Crystal, Space group, System, Method, Remark, Result, experiment
CaNbO3, Pnma, -, GGA-PBEsol, -, heat of formation -2.9 eV per atom, -
hexagonal InAuZr, P-62m, -, r²SCAN+rVV10, -, V/N 20 Å3/atom, -
tetragonal Rh5Mg3B2, P4/mbm, -, r²SCAN, -, net magnetization 0.0 μ_B/atom, -
cubic Tc2PaLu, Fm-3m, -, r²SCAN, -, surface energy of the most stable facet and termination 1.37 J/m², -
triclinic Pd15FeSe32, P-1, (-111) face, r²SCAN, perhaps lowered by a distortion, specific surface energy 0.5 J/m², -
C54 TiSi2, -, (111) face, "BEEF-vdW, on RPBE's structures", -, E_ads(O) from BEEF-vdW -1.06 eV, -
CdZn4O5, Cc, (010) surface, r²SCAN, -, valence band maximum below the vacuum level 5.8 eV, -
trigonal HfSeS, P3m1, (10-13) face, r²SCAN+D4, -, specific surface energy 0.5 J/m², -
zinc blende BP, F-43m, -, r²SCAN+rVV10, -, bulk modulus B 171 GPa, "bulk modulus = 175 GPa (polycrystal, 298 K)"
tetragonal In8AgLa2, P4/mmm, (112) face, r²SCAN, -, specific surface energy 0.7 J/m², -
YNi3ZnAl, P2/m, -, r²SCAN, -, V/N 15 Å3/atom, -
FeCo4Al, P4/nmm, -, r²SCAN, -, heat of formation -0.2 eV per atom, -
G-phase Ni16V6Si7, -, -, r²SCAN, -, shear modulus 107 GPa; Young modulus 272 GPa, -
Ba24Mn7AlO40, I-4m2, -, r²SCAN+U, the magnetic order is undecided, net magnetization 0.1 μ_B/atom, -
rhombohedral MgZrB2O6, R-3, -, r²SCAN, -, shear modulus 82 GPa; Young modulus 209 GPa, -
orthorhombic TaAgO3, -, -, HSE, -, "minimum vertical separation between the two lowest conduction bands near the CBM (HSE06, up to 5 eV) 0.01 eV", -
MgAuO2, Cmmm, -, r²SCAN, -, net magnetization 0.0 μ_B/atom, -
tetragonal MgAg2O4, I41/a, -, HSE, -, calculated direct band gap 2.37 eV, -
orthorhombic Hf3CaN4, Cmmm, -, r²SCAN, -, shear modulus 176 GPa; Young modulus 423 GPa, -
tetragonal Zn7OsSm16Sb32, I-42m, -, r²SCAN+rVV10, -, heat of formation -0.8 eV per atom, -
chalcopyrite InAgTe2, -, -, HSE, -, calculated direct band gap 0.99 eV; calculated energy gap including spin-orbit interaction 0.76 eV, "smallest direct gap = 1.12 eV (300 K, absorption), band gap = 1.0 eV"
MnSc2S4, Fd-3m, -, r²SCAN, -, lowest antisite pair formation energy 1.09 eV, -
tetragonal Au4Mg2Sr, I4/mmm, -, r²SCAN, -, crystallographic density Dx 10.69 g/cm3; decomposition energy (negative if stable) 22 meV atom⁻¹; cohesive energy 3.37 eV per atom; density of states at the Fermi energy 0.22 per eV per atom, -
tetragonal SnBaLi2S4, I-42m, start: r²SCAN, GW (G₀W₀@r²SCAN), -, calculated Eg 4.3 eV, band gap = 3.07 eV (powder)
cubic Bi8AgPd7Y8, F-43m, -, r²SCAN, -, V/N 25 Å3/atom, -
Zn3BeO4, I-42m, -, r²SCAN+rVV10, -, crystallographic density Dx 5.44 g/cm3; decomposition energy (negative if stable) 35 meV atom⁻¹; cohesive energy 4.49 eV per atom, -
tetragonal Cu3Ti2, P4/nmm, -, r²SCAN, -, max. atomic moment 0.41 Bohr magnetons; Js 0.00 T; abs(P(EF)) 0.00 %; ferromagnetic stabilization energy relative to the lowest competing magnetic order -6 meV per magnetic atom, -
monoclinic Zr4Y3N8, C2/m, -, r²SCAN, -, heat of formation -1.8 eV per atom, -
Zn11GeMo12O48, C2, -, r²SCANh, -, calculated energy gap including spin-orbit interaction 1.11 eV; crystallographic density Dx 5.82 g/cm3; decomposition energy (negative if stable) 23 meV atom⁻¹, -
orthorhombic GdSI, Pmmn, -, r²SCAN+rVV10, -, V/N 35 Å3/atom, -
monoclinic K2Te5, C2/m, -, HSE, -, calculated direct band gap 1.02 eV; calculated energy gap including spin-orbit interaction 0.66 eV, -
Mn5Si3-type Nb5Si3, -, nonmagnetic calculation, r²SCAN, -, heat of formation -0.6 eV per atom, Nb5Si3 (I4/mcm): formation enthalpy = -452.2 kJ/mol